First-principles data

Experiment gives unstrained ZrTiSe4 (P2/m) a volume of 23.13 Å³/atom (diffraction). Calculations on ZrTiSe4 (P2/m) (+1.5% biaxial strain in the (100) plane) with PBE+D3(BJ) yield an average volume per atom of 22.9 Å^3/atom.

With GGA-PBE, we obtain for a sheet of ZnCl2 (+2% biaxial strain in its plane) a lowest q = 0 optical phonon frequency ν_opt (minus sign if imaginary) of 108.0 cm-1.

Calculations on ordered W0.5Mo0.5Te0.5Se1.5 (P1) ([001] axis strained uniaxially by +1%) with GLLB-SC yield a directionally averaged hole effective mass (harmonic mean) of 1.090 m_e.

With PBE+D3(BJ), we obtain for ordered In0.25Ga0.75Te0.25Se0.75 (P3m1) (+3% strain along the [11-20] axis, no transverse cell relaxation) an elastic strain energy of 5.196 meV per atom and a uniaxial stress (+ tensile, − compressive) of 2.042 GPa.